r2SCAN gives tetragonal Co4ZnGa3 (P4/mmm, no. 123) a cell volume per atom of 11.5 Å³/atom.
PBEsol predicts that tetragonal ScAg2O4 (I41/a, no. 88) ((001) in-plane biaxial strain of +1%) (remark: doubtful: the average over energy may be far from the value at the Fermi level itself, and can even change the other way) has a near-Fermi-level density of states (DOS, window half-width ≈ 0.4 eV) of 0.505 states/eV per atom.
BEEF-vdW gives cubic Mo3Rh (Pm-3n, no. 223) a cell volume per atom of 15.5 Å³/atom.
r2SCAN predicts that rhombohedral SrZrSb2 (R-3m, no. 166) has a cell volume per atom of 30.5 Å³/atom.
LDA gives gray As (R-3m, no. 166) (+4.5% strain along the [11-20] axis, no transverse cell relaxation) (remark: doubtful: the k-mesh, or the interpolation on it, may be too coarse) a near-Fermi-level density of states (DOS, window half-width ≈ 0.2 eV) of 0.076 states/eV per atom.
HISS+SOC predicts that Ti3Te4 (R-3) (+2% biaxial strain in the (0001) plane) has a strain energy per atom of 3.201 meV atom⁻¹ and a mean in-plane stress (negative in compression) of 0.940 GPa.
PET-OMat-S (machine-learned potential) predicts that monoclinic La4SnPbO10 (P2/m, no. 10) has a cell volume per atom of 14.2 Å³/atom.
G0W0+BSE gives hexagonal KLaO2 (P63/mmc, no. 194) (lattice parameters set to KYO2 values) a refractive index at λ = 589 nm from the Bethe–Salpeter equation of 2.033.
PBEsol predicts that orthorhombic Pd3Cd4 (Immm, no. 71) has a D_calc of 10.68 g/cm^3, an avg. NN distance r_NN of 2.807 angstrom, an a of 3.045 angstrom, a cell length b of 3.620 angstrom, a c-axis length of 21.71 angstrom and an avg. NN distance at the Cd site (12 neighbors) of 2.919 angstrom.
r2SCAN predicts that trigonal La2Au6Al (P-3m1, no. 164) (ε_[0001] = +0.8%, uniaxial) has an a of 6.338 angstrom, a c-axis length of 5.613 angstrom, a D_calc of 12.64 g/cm^3, an avg. NN distance r_NN of 2.739 angstrom, a smallest first-neighbour distance of gold of 2.613 angstrom and a maximum distance from Au to its first-shell neighbors of 3.391 angstrom.
r2SCAN predicts that Fe3Co3PdNi5 (Pmm2) (at 16 GPa) has a magnetic moment of 1.45 μB per atom.
HSE06 predicts that hexagonal MgSnSeTe (P63mc, no. 186) has a theoretical lowest direct band-gap energy E_dir of 1.728 eV and a hole effective mass (harmonic mean over directions) of 0.436 m₀.
AM05+SOC gives monoclinic C4H12AuN2O6 (C2/c, no. 15) a theoretical energy gap of 0.00 eV.
PET-OMat-S (machine-learned potential) gives scheelite-type BaMoO4 (I41/a, no. 88) ((001) in-plane biaxial strain of +3%) a cell volume per atom of 17.9 Å³/atom. In the lab, unstrained BaMoO4 (I41/a) shows a volume of 16.67 Å³/atom (298 K, diffraction).
GW (G0W0 from r2SCAN) gives triclinic MnTiF6 (P-1, no. 2) ((010) plane strained biaxially by -3%, remaining dimensions unchanged) a theoretical energy gap of 4.32 eV.
PBEsol predicts that orthorhombic PbZn3S2Se2 (Cmm2, no. 35) has a bulk modulus B_0 of 48 GPa.